DFT results

According to LDA, SnSTe [Pm] (Pm order with 43% unlike pairs) (remark: doubtful: a label or description may not fit the structure that was computed) has a N(E) within ~0.4 eV of E_F of 0.299 states/eV per atom.
At the AM05 level, CaBi2HfO6 [R3] shows an average volume per atom of 14.9 Å³ per atom.
According to HSE06, ordered Al0.5Ga0.5 [R-3m, rhombohedral] ((0001) biaxial strain, ε = -0.5%) (remark: doubtful: the k-mesh, or the interpolation on it, may be too coarse) has an average volume per atom of 17.0 Å³ per atom.
At the r2SCAN level, Ti2GaC [R3m, rhombohedral] (+1% strain applied along the [1-100] axis) shows a N(E) within ~0.2 eV of E_F of 0.293 states/eV per atom, a mean Fermi velocity ⟨v_F⟩ of 4.771 10⁵ m/s, an elastic strain energy of 1.274 meV per atom and a σ_uniaxial (tensile > 0) of 2.925 GPa.
At the r2SCAN level, Sc2PSe [Pmmn, orthorhombic] shows a N(E) within ~0.2 eV of E_F of 0.331 states/eV per atom.
At the r2SCAN level, Co4Pt3Ni3 [P3m1, trigonal] shows a calculated bandgap energy of 0.00 eV.
According to PBEsol, Ti5Al2C3 MAX phase ((11-20) biaxial strain, ε = +2%) has a calculated bandgap energy of 0.00 eV.
At the PET-OMat-S (machine-learned potential) level, Ti6NbWFe4 [I4/mmm, tetragonal] shows a lowest q = 0 optical phonon frequency ν_opt (minus sign if imaginary) of 98.03 cm⁻¹.
At the HSE06 level, Pb2HgS2Cl2 [C2/m] (+3% biaxial strain in the (001) plane, other dimensions held) shows a nearest-neighbor distance averaged over all atoms of 2.632 Å, a distance from chlorine to the closest atom in its first coordination shell of 2.952 Å and a longest Cl–neighbour distance in the first coordination sphere of 3.888 Å.
According to optB88-vdW, HgGaSe2 [I4/mcm, tetragonal] (at 6 GPa) has a N(E) within ~0.2 eV of E_F of 0.379 states/eV per atom.
At the r2SCAN level, BaAuAgGe2 [I-4m2] shows an E_f of -0.45 eV/atom.
According to SOGGA, Ce2Au2O2TeS [Imma, orthorhombic] has an average volume per atom of 18.7 Å³ per atom.
According to HSE06+D3, monoclinic benzene (C6H6) ((001) biaxial strain, ε = -1.5%) has an average volume per atom of 9.4 Å³ per atom. In the lab, unstrained C6H6 (P21/c) shows a volume of 8.37 Å³/atom (120 K, diffraction).
According to r2SCAN, Ti5C2N3 [Immm] has an E_f of -1.62 eV/atom.
At the BLYP level, Ca2Ir4ZnSn3 [P-4m2, tetragonal] (remark: doubtful: it includes the strain energy of another functional's geometry) shows an E_f of -0.38 eV/atom.
According to GAM, inverse Heusler Fe2CoSi [F-43m] has a net magnetization of 1.46 Bohr magnetons per atom. In the lab, it shows a saturation moment per atom of 1.22 μB (polycrystal, 5 K, SQUID magnetometry at 5 T).
At the LDA level, Ca4ZnPb2 [R-3m, rhombohedral] (remark: doubtful: it includes the strain energy of another functional's geometry) shows an E_f of -0.54 eV/atom.
At the PBEsol+SOC level, Lu3Co2Zn [P4/mmm, tetragonal] (cell parameters taken from Y3Co2Zn) shows a N(E) within ~0.2 eV of E_F of 0.578 states/eV per atom, a highest spin moment of any atom of 0.576 μ_B and a magnitude of the largest atomic orbital magnetic moment of 0.052 μ_B.
According to LDA, Sn2BiSbTe5 [P1, triclinic] (remark: doubtful: it includes the strain energy of another functional's geometry) has an E_f of -0.14 eV/atom.
According to r2SCAN, YAlO3 [Pnma] (+1% biaxial strain in the (001) plane, other dimensions held) has an average electron effective mass of 1.75 mₑ.
According to r2SCAN, Mg2AgO6Cl [R3, rhombohedral] has an E_f of -0.84 eV/atom.
At the HSE06+D3(BJ) level, C10H6Tl2F4N4 [C2/m, monoclinic] (at 3 GPa) shows a lowest q = 0 optical phonon frequency ν_opt (minus sign if imaginary) of 24.41 cm⁻¹.
According to PBEsol, La3YIn4 [P4/mmm, tetragonal] (+4.5% strain applied along the [100] axis) has an average volume per atom of 28.5 Å³ per atom.
At the DSH level, KLaS2 [R-3m, rhombohedral] shows a calculated minimum direct band gap of 4.607 eV.